First-principles data

compound & symmetry & case & functional & remark & result & expt. \\
\hline
Ba2PbTiO6 & Pmm2 & - & PBE0 & - & calculated band-gap energy 2.11 eV & - \\
Br6 Cd1 Ni2 & - & atomically thin sheet, uniaxial strain of +1% in the sheet plane, transverse to the shortest primitive vector & DFT (PBEsol) & - & E_vac − E_CBM 5.22 eV & - \\
Al2 Ba1 Hf1 O6 & P4/mmm & - & DFT (PBEsol) & - & calculated minimum direct band gap 2.506 eV & - \\
cubic indium nitride & - & - & hybrid DFT (HSE06) & - & calculated band-gap energy 0.38 eV & band gap 0.61 eV (zincblende, direct) \\
MgZnSe2 & P63mc & +3.6% biaxial strain in the (0001) plane & HSE06@PBE & - & calculated minimum direct band gap 2.043 eV & - \\
Al4 Ir1 Pt3 & R3 & ε_[0001] = -2%, uniaxial & DFT (PBEsol) & - & mean lateral strain ε_lat 0.721 % & - \\
carbon & R-3m & - & PBE+rVV10L & - & volume 9.4 Å^3/atom & C (Fd-3m): volume 5.67 Å³/atom (293 K, diffraction) \\
Cr1 Mn3 O16 P4 & Pm & - & DFT (r2SCAN) & - & highest spin moment of any atom 3.790 Bohr magnetons & - \\
Al2 Ga2 N5 Y1 & Cm & - & DFT (PBE) & - & average of the 6 shortest interatomic distances from the Ga site 2.222 Å & - \\
4H-ZnS & P63mc & started as P63mc (form 2) & WC & - & volume 19.1 Å^3/atom & volume 19.81 Å³/atom (4-layer polytype, diffraction) \\
α-quartz silica & - & - & MACE-MPA-0 (machine-learned potential) & - & volume 13.4 Å^3/atom & volume 12.57 Å³/atom (diffraction) \\
ordered K0.5Na0.5GaO2 & P-1 & - & SevenNet-0 (machine-learned potential) & - & v_t (polycrystal) 3.236 km/s; Debye temperature from elastic wave velocities 472.7 K & - \\
Fe4 Nb1 Y1 & F-43m & - & DFT (PBEsol) & - & volume 14.0 Å^3/atom & - \\
Sc2InGaN4 & P3m1 & P3m1 order with 10% unlike pairs & PBE0 & doubtful: it includes the strain energy of another functional's geometry & energy relative to the P3m1 ordering with 40% unlike pairs -5.959 meV atom⁻¹ & - \\
ordered Mg0.75Zn0.25O & Cmmm & ε_[100] = +1.5%, uniaxial & rigid-ion Morse (force field) & - & strain energy 1.677 meV atom⁻¹; tension-positive uniaxial stress 3.763 GPa & - \\
Fe1 Ni2 Pt1 & P2/m & +2.25% (010) biaxial strain, out-of-plane dimension fixed & EAM (force field) & - & strain energy 13.00 meV atom⁻¹; ⟨σ_∥⟩ (tension positive) 7.439 GPa & - \\
I1 P1 Sb2 & P3m1 & - & r²SCAN+D3(BJ) & - & DOS within ~0.4 eV of E_F 0.406 states/eV per atom & - \\
Cr3Si-type Nb3Si & - & at 2 GPa & DFT (PBE) & - & volume 16.5 Å^3/atom & Nb3Si (Pm-3m) at ambient pressure: volume 18.79 Å³/atom (diffraction) \\
trigonal tellurium & - & - & PET-OMat-S+D3(BJ) (machine-learned potential) & - & volume 32.7 Å^3/atom & volume 33.99 Å³/atom (diffraction) \\
ordered MoS0.5Se1.5 & P-6m2 & - & HSE06@PBE & - & calculated minimum direct band gap 1.507 eV & - \\
ordered Sc0.5In0.5N & C2/m & strained +2.25% in shear between [100] and [010] & DFT (PBEsol) & - & average nearest-neighbour interatomic distance 2.239 Å; shortest Sc nearest-neighbour distance 2.207 Å; maximum first-shell Sc–neighbour separation r_max 2.316 Å & - \\
tungsten disulfide & - & atomically thin sheet, cell parameters taken from WSe2 & HSEsol & - & calculated band-gap energy 1.27 eV & - \\
Ge3Si & Cm & +6.75% shear strain between [001] and [010] & Tersoff (force field) & - & strain energy 21.00 meV atom⁻¹; shear stress 4.505 GPa & - \\
thenardite (sodium sulfate) & - & - & DFT (PBEsol) & - & cell parameter a 5.879 Å; lattice parameter b 9.797 Å; unit-cell edge length c 12.34 Å; mass density 2.655 g/cm3; average nearest-neighbour interatomic distance 1.735 Å; shortest O nearest-neighbour distance 1.494 Å & a = 5.86 Å (oF56, on the paper's own axes), density 2.67 g/cm³ (thenardite) \\
Ge2 Na1 Zn2 & I4/mmm & cell parameters taken from SrZn2Ge2 & WC & - & DOS within ~0.2 eV of E_F 0.258 states/eV per atom & - \\
Fe2InO4 & R-3m & no spin & DFT (PBEsol) & - & DOS within ~0.4 eV of E_F 0.868 states/eV per atom & - \\
CaSrHf2O6 & P4/mmm & - & DFT (PBEsol) & - & volume 13.6 Å^3/atom & - \\
H4 Nb2 Zr1 & I41/a & - & MACE-MPA-0 (machine-learned potential) & - & stiffness matrix element C44 65.33 GPa & - \\
ordered W0.25Mo0.75S2 & Imm2 & - & DFT (PBE) & doubtful & average electron effective mass 0.59 m₀ & - \\
Mg1 O6 Zn5 & Cm & under biaxial strain of -0.8% in the (001) plane & DFT (PBE) & - & volume 12.3 Å^3/atom & - \\
MoNi & R-3m & - & r²SCAN+rVV10 & - & DOS within ~0.2 eV of E_F 1.151 states/eV per atom; mean Fermi velocity ⟨v_F⟩ 4.418 10⁵ m/s & - \\
Cr1 N3 Ti2 & P-3m1 & - & DFT (PBE) & - & volume 9.3 Å^3/atom & - \\